Simulation summary

According to PET-MAD-S 1.6+D3(BJ) (machine-learned potential), FrGaO2 (I-42d) (using the FrInO2 cell parameters) (remark: doubtful) has a lowest zone-centre optic mode frequency (negative when imaginary) of 42.29 cm^-1.
According to HSE, NbCrCo (Imma) (at 6 GPa) has a lowest zone-centre optic mode frequency (negative when imaginary) of -124.7 cm^-1.
At the GGA-PBEsol level, C3Si2Ta (P6_3mc) shows a lowest zone-centre optic mode frequency (negative when imaginary) of 45.09 cm^-1, a ρab (phonon-limited, 300 K) of 112.4 μΩ·cm, a c-axis resistivity due to electron-phonon scattering at 300 K of 77.08 μΩ·cm, an electron-phonon coupling parameter of 0.640 and an electron mean free path at 300 K of 2.243 nm.
According to r²SCAN, Al2As3In2N (P3m1) has a lowest zone-centre optic mode frequency (negative when imaginary) of 45.10 cm^-1.
According to HSE, Pd2Ta (Cmcm) (+1.6% (001) biaxial strain, out-of-plane dimension fixed) (remark: doubtful) has a lowest zone-centre optic mode frequency (negative when imaginary) of 27.64 cm^-1.
At the GGA-PBEsol level, La2MgO6Si (I4/m) (+2.4% (001) biaxial strain, out-of-plane dimension fixed) shows a lowest zone-centre optic mode frequency (negative when imaginary) of -79.38 cm^-1, a mean electronic dielectric constant ε∞ of 4.736, a polarization-averaged long-wavelength refractive index of 2.176 and an extraordinary minus ordinary refractive index of 0.038.
According to GGA-PBEsol, delafossite CuO2Y (R-3m) (shear strain of +3% between the [11-20] and [1-100] directions) has a lowest zone-centre optic mode frequency (negative when imaginary) of 121.7 cm^-1.
According to rev-vdW-DF2, InLaYZn (F-43m) has a lowest zone-centre optic mode frequency (negative when imaginary) of 81.11 cm^-1.
At the r2SCAN+D3(BJ) level, ordered AuBr1.5Cl0.5 (Pm) (P = 8 GPa) shows a lowest zone-centre optic mode frequency (negative when imaginary) of 51.65 cm^-1.
According to GGA-PBEsol, Cs2AuCl (R3m) has a lowest zone-centre optic mode frequency (negative when imaginary) of 42.49 cm^-1.
According to GGA-PBEsol, GaKS2 (I4/mcm) has a lowest zone-centre optic mode frequency (negative when imaginary) of 90.89 cm^-1, a mean electronic dielectric constant ε∞ of 4.872, a polarization-averaged long-wavelength refractive index of 2.207 and an extraordinary minus ordinary refractive index of 0.294.
At the r²SCAN level, ordered BeSe0.75S0.25 (Amm2) shows a lowest zone-centre optic mode frequency (negative when imaginary) of 46.79 cm^-1, a mean electronic dielectric constant ε∞ of 5.211 and a polarization-averaged long-wavelength refractive index of 2.283.
According to HSE, SrCuFeB2 (I-4m2) (remark: doubtful) has a lowest zone-centre optic mode frequency (negative when imaginary) of 103.3 cm^-1.
According to GGA-PBEsol, FeIr2Rh (I-4m2) (P = 2 GPa) has a lowest zone-centre optic mode frequency (negative when imaginary) of 140.4 cm^-1.
According to PET-MAD-S 1.6 (machine-learned potential), TiIrZn2 (F-43m) has a lowest zone-centre optic mode frequency (negative when imaginary) of 119.5 cm^-1.
At the LDA level, CoSb2 (I4/mcm) shows a lowest zone-centre optic mode frequency (negative when imaginary) of 69.00 cm^-1.
At the GGA-PBEsol level, Ni7Pt (Fm-3m) shows a lowest zone-centre optic mode frequency (negative when imaginary) of 112.9 cm^-1.
According to HSE, CuNiRhSc (F-43m) has a lowest zone-centre optic mode frequency (negative when imaginary) of 151.2 cm^-1.
According to GGA-PBEsol, W2GaC (R3m) (on the lattice of V2GaC) has a lowest zone-centre optic mode frequency (negative when imaginary) of 124.5 cm^-1.
At the GGA-PBEsol level, Cd3S2SnTe2 (P3m1) (P = 6 GPa) shows a lowest zone-centre optic mode frequency (negative when imaginary) of -36.01 cm^-1.
According to r²SCAN, CsF6GaSn (P1) (-2.4% uniaxial deformation along [001]) (remark: doubtful) has a lowest zone-centre optic mode frequency (negative when imaginary) of 26.92 cm^-1.
At the GGA-PBEsol level, Ni4ZnAs3 (P-6m2) shows a lowest zone-centre optic mode frequency (negative when imaginary) of 84.19 cm^-1.
At the GGA-PBEsol level, scrutinyite-type O2Sn ((001)-plane biaxial strain: +1.6%) shows a lowest zone-centre optic mode frequency (negative when imaginary) of 135.2 cm^-1.
According to GGA-PBEsol, Ba2Pd2SiGe5 (Amm2) (+2.4% shear strain between [010] and [100]) has a lowest zone-centre optic mode frequency (negative when imaginary) of 83.03 cm^-1.
At the GGA-PBEsol level, half-Heusler CoSbTi ((001)-plane biaxial strain: +2.4%) shows a lowest zone-centre optic mode frequency (negative when imaginary) of 213.4 cm^-1, a mean phonon thermal conductivity κph at a temperature of 300 K of 19.50 W/mK, a lattice thermal conductivity perpendicular to the c axis at 300 K of 18.55 W/mK, a phonon thermal conductivity along the c-axis at 300 K of 21.39 W/mK and a κl,avg (300 K, no isotope scattering) of 20.02 W/mK. In the lab, unstrained CoSbTi (F-43m) shows a thermal conductivity of 25 W/(m K) (300 K) and a thermal conductivity of 19 W/(m K) (polycrystal, 295 K). In the lab, unstrained CoSbTi (half-Heusler, F-43m) shows a thermal conductivity of 24 W/(m K) (298 K).
At the MACE-MPA-0+D3(BJ) (machine-learned potential) level, K2BaCd2O4 (C2/m) shows a lowest zone-centre optic mode frequency (negative when imaginary) of 68.60 cm^-1.
At the SevenNet-l3i5 (machine-learned potential) level, Ag3CuTi2 (P-6m2) (+1.5% (11-20) biaxial strain, out-of-plane dimension fixed) shows a lowest zone-centre optic mode frequency (negative when imaginary) of -39.69 cm^-1.
At the HISS+SOC level, Cu2HfRb2S4 (C222) shows a lowest zone-centre optic mode frequency (negative when imaginary) of 42.16 cm^-1.
According to SevenNet-l3i5+D3(BJ) (machine-learned potential), CdHgSeTe (R3m) ((0001)-plane biaxial strain: +2%) has a lowest zone-centre optic mode frequency (negative when imaginary) of 18.59 cm^-1.
At the PET-OMat-S (machine-learned potential) level, AlB4N4P (R3m) (+2.4% shear strain between [11-20] and [1-100]) shows a lowest zone-centre optic mode frequency (negative when imaginary) of 151.6 cm^-1.
At the r2SCAN+D3(BJ) level, C2HgN2Te2 (P2_1/c) (remark: doubtful: it relaxed to a cell whose proportions differ from the given one's by over 8%) shows a lowest zone-centre optic mode frequency (negative when imaginary) of 20.74 cm^-1.
At the r²SCAN level, Fe3Ge (Fm-3m) (-2.4% uniaxial strain along [111]) shows a lowest zone-centre optic mode frequency (negative when imaginary) of 188.7 cm^-1.